Calculated properties

The (010) facet of orthorhombic InGaAlP3 in No. 44 (8.0 Å slab) was studied in HSE06@PBE, where its electron affinity equals 3.8 eV. Within DFT-PBEsol, the (11-20) surface of Y3AlN4 in R-3m (6.7 Å film) is found to have a surface energy of 1.9 J/m2. Within HSE06@PBE, rhombohedral ordered GaSe0.5S0.5 in No. 160 is found to have a calculated smallest direct gap of 1.691 eV. In the lab, GaSe (P-6m2) shows an ionisation energy of 5.4 eV (ultraviolet photoemission in ultrahigh vacuum). A 2D slab of hexagonal GaSe in No. 187 (1L nanosheet) was studied in HSE06@PBE, where its ionization potential equals 6.3 eV. Indium-site mercury (Hg_In) in orthorhombic CoCuInSb in No. 31 (1 out of 8) was studied in DFT-PBE, where its density of states within about 0.4 eV of the Fermi level equals 0.619 states/eV per atom. The (11-20) facet of alpha-Ti (10.3 Å slab) was studied in DFT-PBE, where its mean distance to the nearest neighbour equals 2.772 Å, its distance between the film's outermost nuclei equals 8.566 Å and its shortest distance between two atoms equals 2.725 Å. Within PBE0@PBE, a sheet of Ga2TeSe in P3m1 (1 layer) (remark: doubtful) is found to have an electron affinity of 3.6 eV. Within DFT-PBE, the (100) facet of orthorhombic Si2CN4 in No. 41 (11.1 Å slab) is found to have an ionization potential of 6.6 eV. The (100) facet of tetragonal BeZnSnGeP4 in No. 82 (13.5 Å slab) was studied in hybrid DFT (HSE06), where its ionization potential equals 5.2 eV. Within DFT-PBE, the (0001) surface of rhombohedral Sb in R-3m (3.7 Å film) is found to have an ionization potential of 5.1 eV. Within DFT-PBE, orthorhombic BaSrBi in No. 44 (remark: doubtful) is found to have a shear modulus (Hill average) of 14.95 GPa, a Young's modulus (Hill average) of 36.83 GPa, a Poisson's ratio (Hill average) of 0.232, a longitudinal speed of sound in a polycrystal of 2.779 km/s, a transverse speed of sound in a polycrystal of 1.642 km/s and an elastic Debye temperature of 154.2 K. A (100) film of InBi (about 12 Å thick) was studied in DFT-PBEsol, where its lattice constant a equals 4.884 Å, its lattice constant b equals 4.910 Å, its mean distance to the nearest neighbour equals 3.081 Å and its height between the outermost atoms equals 9.556 Å. Within DFT (LDA), a sheet of Bi3SbTe6 in Pm (1 layer) is found to have an electron affinity of 4.6 eV. tetragonal ordered CdSe0.5S0.5 in No. 115 was studied in MACE-MPA-0 (machine-learned potential), where its bulk modulus equals 44 GPa. The (110) facet of orthorhombic TiMoGe2Si2 in No. 22 (4.2 Å slab) was studied in DFT-PBE, where its mean distance to the nearest neighbour equals 2.580 Å, its distance between the film's outermost nuclei equals 3.205 Å and its shortest distance between two atoms equals 2.534 Å. Within PET-MAD-S 1.6 (machine-learned potential), the (101) facet of tetragonal SrCo2Ge2 in No. 139 (3.7 Å slab) is found to have a surface energy of 1.3 J/m2. Oxygen-site nitrogen (N_O) (site 6 of 6) in tetragonal ordered W0.75Mo0.25O3 in No. 75 (4.17% N-doped) was studied in DFT-PBEsol, where its lattice constant a equals 5.255 Å, its lattice constant c equals 7.886 Å, its mean distance from the doped site to its nearest neighbour equals 1.808 Å and its change in volume per atom equals 0.660 %. The (001) facet of tetragonal MgC2 in No. 139 (8.4 Å slab) was studied in DFT (r2SCAN), where its mean distance to the nearest neighbour equals 1.568 Å, its distance between the film's outermost nuclei equals 6.901 Å and its shortest distance between two atoms equals 1.252 Å. The (111) facet of L12 ZrIr3 (13.8 Å slab) was studied in DFT-PBEsol (remark: doubtful: it includes the strain energy of another functional's geometry), where its surface energy equals 2.7 J/m2. The (11-20) facet of trigonal CdHgSTe in No. 156 (6.5 Å slab) was studied in DFT-PBE, where its electron affinity equals 4.0 eV. A sheet of GeBiSbSe4 in R3m (2 layers) was studied in rev-vdW-DF2 (remark: doubtful), where its work function equals 4.6 eV. monoclinic TaMoS4 in No. 12 was studied in PBE+D3(BJ), where its lattice constant a equals 24.48 Å, its lattice constant b equals 3.232 Å, its lattice constant c equals 5.605 Å, its density equals 6.230 g/cm³, its mean distance to the nearest neighbour equals 2.421 Å and its β of the conventional cell equals 103.1 °. ZnSiN2 in P21/c was studied in PBE+D3(BJ) (remark: doubtful), where its hole mass (harmonic mean over directions) equals 1.268 m_e. Within DFT-PBEsol, the (100) surface of RhAuPb4 in I422 (10.4 Å film) is found to have a mean distance to the nearest neighbour of 2.815 Å, a distance between the film's outermost nuclei of 9.210 Å and a shortest distance between two atoms of 2.715 Å.